Calculated properties

According to r²SCAN, rock salt thorium monocarbide has a calculated VBM–CBM gap of 0.00 eV. In the lab, it shows a band gap of 0 eV (a metal, no gap).

According to HSE06, SnO [Pca21] has a calculated VBM–CBM gap of 2.26 eV. When SnO (P4/nmm) is measured, the band gap is 0.7 eV.

At the HSE06 level, Ta8Ca7O27 [R3m, #160] shows a calculated VBM–CBM gap of 2.98 eV.

At the HSE06 level, WF6 (tungsten hexafluoride) [Pnma, #62] shows a calculated VBM–CBM gap of 6.96 eV.

According to r2SCAN+U, Be2NiMnAl2O8 [P21/c] has a calculated VBM–CBM gap of 1.42 eV.

At the HSEsol level, InMg13Te7Se7 [R3, #146] shows a calculated VBM–CBM gap of 1.57 eV.

At the r2SCAN+rVV10 level, Na4TeO5 [P-1, #2] shows a calculated VBM–CBM gap of 2.92 eV.

At the r2SCANh level, Ti2TaP6SeO24 [R3] shows a calculated VBM–CBM gap of 1.84 eV.

According to r2SCAN+rVV10, Sc2Te3 (scandium(III) telluride) [P2/m, #10] (remark: without spin-orbit coupling) has a calculated VBM–CBM gap of 0.28 eV.

At the HSE06 level, TlTaO3 [Pm-3m] shows a calculated VBM–CBM gap of 1.45 eV.

According to HSE06, Mo2Rb6O9 [Fm-3m, #225] has a calculated VBM–CBM gap of 2.95 eV.

At the r²SCAN level, CaZnGa4O8 [F-43m] shows a calculated VBM–CBM gap of 3.14 eV.

According to HSE06, MgZnBeF6 [Pna21] has a calculated VBM–CBM gap of 7.55 eV.

According to HSE06, tetragonal TlInSe2 [I4/mcm] has a calculated VBM–CBM gap of 1.10 eV. In experiments on TlInSe2 (I4/mcm), the band gap is 1.2 eV (indirect).

According to r2SCANh, TiLu2O5 [Cmcm, #63] has a calculated VBM–CBM gap of 4.40 eV.

At the r2SCANh level, CdBe7Ge7SiN16 [P1] shows a calculated VBM–CBM gap of 4.69 eV.

At the HSE06 level, BSCl [Pnma, #62] shows a calculated VBM–CBM gap of 3.92 eV.

According to r2SCAN+rVV10, CsSiCl2F3 [C2, #5] has a calculated VBM–CBM gap of 6.30 eV.

According to r²SCAN, SrCa2SiO5 [P21/c] has a calculated VBM–CBM gap of 4.72 eV.

According to r²SCAN, Ta2Sc5N8 [C2/m, #12] has a calculated VBM–CBM gap of 0.00 eV.

According to HSE06, MnTaW6Se16 [Amm2] has a calculated VBM–CBM gap of 0.61 eV.

According to GW (G0W0 from r2SCAN), Al4CdLi2Te8 [C2, #5] (start: r²SCAN) has a calculated VBM–CBM gap of 2.91 eV.

At the HSE06 level, Os3As2S4 [P21/c, #14] shows a calculated VBM–CBM gap of 1.29 eV.

According to HSE06, NaSr2Ti3ON5 [P4/nmm] has a calculated VBM–CBM gap of 1.77 eV.

At the HSE06 level, Ba6BiScB6O18 [R-3, #148] shows a calculated VBM–CBM gap of 5.26 eV.

According to r2SCAN+rVV10, BeCdTe2 [I-42d, #122] has a calculated VBM–CBM gap of 2.31 eV.

According to LAK, ZnMgP4 [P41, #76] has a calculated VBM–CBM gap of 1.96 eV.

According to HSE06, ScNbO4 [P2/c] has a calculated VBM–CBM gap of 4.90 eV. As measured, it has a band gap of 4.8 eV (monoclinic wolframite-type, powder, UV-vis diffuse reflectance).

At the HSE06 level, MgCa3O4 [Pm-3m, #221] shows a calculated VBM–CBM gap of 5.02 eV.

According to HSE06, Ti15NiBi15SbO56 [C2, #5] has a calculated VBM–CBM gap of 1.67 eV.

According to HSE06, Ta4MnAg5Cs10Te20 [C2/c, #15] has a calculated VBM–CBM gap of 0.71 eV.

At the r²SCAN level, Ti3Ni2Pt6Cu [P4/mmm] shows a calculated VBM–CBM gap of 0.00 eV.